Computed values

| formula | space group | system | method | remark | result | measured |
|---|---|---|---|---|---|---|
| HfZrSi2O8 | Pm | on the lattice of HfZrTi2O8 | r2SCAN meta-GGA | - | computed band gap 4.58 eV | - |
| AgCuAl2 | P2/m | +2.4% biaxial strain in the (001) plane | DFT (PBE) | - | longest distance from Cu to its first shell of neighbours 2.969 Å; strain normal to the (001) plane -2.683 % | - |
| Ti8N5 | P-4m2 | under biaxial strain of +0.75% in the (100) plane | DFT (PBEsol) | - | density of states within about 0.4 eV of the Fermi level 0.551 states/eV per atom; energy relative to the unstrained cell 1.351 meV/atom; mean in-plane stress, positive in tension 2.762 GPa | - |
| Cs2CdPbF6 | Fm-3m | - | PBEsol+D3 | - | formation energy -2.52 eV/atom | - |
| HfZrGe2O8 | I-4m2 | - | DFT (PBE) | - | hole mass (harmonic mean over directions) 2.463 m_e; shear modulus (Hill average) 84.84 GPa; Young's modulus (Hill average) 222.2 GPa; elastic constant C11 340.2 GPa; elastic constant C12 73.42 GPa | - |
| CuInF4 | C2/m | -1.6% biaxial strain in the (001) plane | PBE+D3(BJ) | doubtful | lowest optical phonon at the zone centre (negative if imaginary) 65.21 cm⁻¹ | - |
| SnScSbTe4 | - | sheet | SevenNet-0 (machine-learned potential) | - | formation energy -0.59 eV/atom | - |
| BiSbTe3 | - | sheet, +3% equibiaxial in-plane strain | DFT (PBEsol) | - | ionization energy 5.30 eV | - |
| CdSbSnCl | Pmmn | - | PET-OMAD-S (machine-learned potential) | - | formation energy -0.30 eV/atom | - |
| Tl3VSe4 | I-43m | - | DFT (PBEsol) | - | hole mass (harmonic mean over directions) 0.783 m_e | - |
| Pb3SeO6 | Cmcm | - | HSE06@PBE | - | computed smallest direct gap 3.237 eV | - |
| GaAlN2 | R3m | under biaxial strain of +3% in the (11-20) plane | DFT-LDA | - | energy relative to the unstrained cell 25.82 meV/atom; mean in-plane stress, positive in tension 12.42 GPa | - |
| RuNi3Si8 | C2/m | - | DFT (PBE) | - | mean distance from the Ni site to its 8 nearest neighbours 2.363 Å | - |
| TaW4Mo3 | Cmmm | - | PET-OMat-S (machine-learned potential) | - | volume 16.2 Å³/atom | - |
| Ge2SSe | P4/mmm | - | DFT-LDA | without LO-TO splitting | highest zone-center phonon frequency 137 cm-1 | - |
| Cd6S5Te | P3m1 | - | SevenNet-l3i5 (machine-learned potential) | - | formation energy -0.59 eV/atom | - |
| Ge3Pb2C3 | P3m1 | - | DFT (PBE) | - | formation energy 0.46 eV/atom | - |
| Hf6CoBi2 | P-62m | under biaxial strain of -3% in the (0001) plane | DFT (PBE) | - | lattice constant a 7.628 Å; lattice constant c 3.741 Å; density 13.63 g/cm³; mean distance to the nearest neighbour 2.803 Å; shortest distance from Hf to its first shell of neighbours 2.586 Å; longest distance from Hf to its first shell of neighbours 3.741 Å | unstrained Hf6CoBi2 (P-62m): a = 7.778, c = 3.626 Å (polycrystal, powder XRD) |
| CaV2O6 | C2/m | +1% uniaxial strain along [001] | DFT (PBEsol) | doubtful | lattice constant a 10.32 Å | CaV2O6 (C2/m): a = 10.063, b = 3.674, c = 7.04 Å (powder, synchrotron X-ray diffraction, on the paper's own axes) |
| RhIrAl2 | P4/mmm | - | MACE-MPA-0 (machine-learned potential) | - | lowest optical phonon at the zone centre (negative if imaginary) 107.5 cm⁻¹ | - |
| AlB3N4 | C2/m | - | HSE06@PBE | - | computed band gap 4.21 eV | - |
| Mg2SnSiO6 | R3 | - | rigid-ion Morse (force field) | - | elastic constant C44 51.58 GPa | - |
| MgSnO2 | P4mm | - | PBE+D3 | doubtful: it includes the strain energy of another functional's geometry | formation energy -1.79 eV/atom | - |
| PbZnSSe | R3m | at the lattice parameters of PbCdSSe | BLYP | - | computed band gap 1.19 eV | - |